{"compound": "Sn2CaPbO6", "space_group": "P4/mmm, tetragonal", "method": "SevenNet-l3i5 (machine-learned potential)", "lowest zone-center optical phonon frequency (negative if imaginary) [1/cm]": -135.4}
{"compound": "HfSiSe", "space_group": "P4/nmm", "system": "+1% biaxial strain in the (001) plane", "measured": "unstrained HfSiSe (P4/nmm): volume 18.27 Å³/atom (diffraction)", "method": "DFT (r2SCAN)", "V/N [Å³/atom]": 18.3}
{"compound": "L11 PtCo", "space_group": "R-3m, rhombohedral", "system": "magnetic moments reversed on every other (10-11) plane", "measured": "PtCo (P4/mmm): volume 13.34 Å³/atom (diffraction)", "method": "DFT (PBEsol)", "V/N [Å³/atom]": 13.0}
{"compound": "Ge2CO2", "space_group": "I-4m2", "method": "r²SCAN+D3(BJ)", "remark": "doubtful", "harmonic mean of the directional hole effective masses [m₀]": 0.666}
{"compound": "HgP4", "space_group": "P4_12_12, tetragonal", "method": "DFT (r2SCAN)", "harmonic mean of the directional hole effective masses [m₀]": 0.993}
{"compound": "ZrMoSe4", "space_group": "P-6m2, hexagonal", "system": "(0001) in-plane biaxial strain of +1%", "method": "GFN1-xTB (tight binding)", "remark": "doubtful: it relaxed to a cell whose proportions differ from the given one's by over 8%; without LO-TO splitting", "highest optical phonon frequency at Γ [1/cm]": 263}
{"compound": "NiPdPtFe", "space_group": "Pmmm, orthorhombic", "system": "ε_[010] = -1%, uniaxial", "method": "DFT (PBEsol)", "a-axis length [Å]": 3.645, "cell length b [Å]": 3.758, "cell parameter along the c axis [Å]": 3.822, "density ρ [g cm⁻³]": 13.20, "mean nearest-neighbour distance [Å]": 2.618, "shortest Pt–neighbor distance in the first coordination shell [Å]": 2.618}
{"compound": "TaLuCa2O6", "space_group": "P4/mmm, tetragonal", "method": "SevenNet-0 (machine-learned potential)", "V/N [Å³/atom]": 14.0}
{"compound": "SnSiGe2", "space_group": "P-4m2", "method": "PET-OMAD-S (machine-learned potential)", "enthalpy of formation [eV atom⁻¹]": 0.06}
{"compound": "ZnHgMgTe3", "space_group": "Imm2, orthorhombic", "system": "ε_[010] = -1%, uniaxial", "method": "PBEsol+U", "CBM effective mass [m₀]": 0.07}
{"compound": "Cd2PbS3", "space_group": "Cc, monoclinic", "system": "Cc site ordering", "method": "DFT (PBE)", "CBM effective mass [m₀]": 0.70}
{"compound": "MnLuC2", "space_group": "Pnma, orthorhombic", "method": "DFT (PBE)", "maximum atom-resolved spin moment [Bohr magnetons]": 0.000}
{"compound": "NiSbTe4", "space_group": "P2/m, monoclinic", "method": "DFT-LDA", "enthalpy of formation [eV atom⁻¹]": -0.05}
{"compound": "WMoS3Se", "space_group": "Cm", "method": "DFT-LDA", "remark": "doubtful", "CBM effective mass [m₀]": 0.63}
{"compound": "Ni3PdGe4", "space_group": "Pm, monoclinic", "system": "ε_[100] = -1.6%, uniaxial", "method": "DFT (PBE)", "density of states within about 0.2 eV of the Fermi energy [states/eV per atom]": 0.332, "ΔE vs. the undeformed cell [meV/atom]": 1.730, "σ (uniaxial, tension positive) [GPa]": -2.250}
{"compound": "hexagonal close-packed aluminum", "method": "revPBE+D3(BJ)", "density of states within about 0.2 eV of the Fermi energy [states/eV per atom]": 0.395, "⟨v_F⟩ [10⁵ m/s]": 14.71}